rhombohedral AgAu3S2 (space group R-3m) by HSE06, on the structure from r2SCAN+rVV10, of the electrons alone, at long wavelengths => optical birefringence from the HSE06 hybrid functional 0.311, refractive index from the HSE06 hybrid functional 2.674
orthorhombic La3NNi (space group Pnma) by a learned potential, on a structure that the potential relaxed and DFT didn't => MLIP-relaxed volume (no DFT relaxation) 23.58 Å3/atom, ΔE_f with both energy and relaxation from an ML potential instead of DFT -0.700 eV/atom, energy relative to competing phases from a machine-learning potential, on a geometry optimized with the potential but not with DFT 4 meV/atom
orthorhombic Ag3LiO2 (space group Ibam) by HSE => average volume per atom 14.3 Å3/atom [experiment: volume = 14.10 Å³/atom (diffraction)]
BaAg4Te3 (space group Cm) by r2SCAN+rVV10 => average volume per atom 28.1 Å3/atom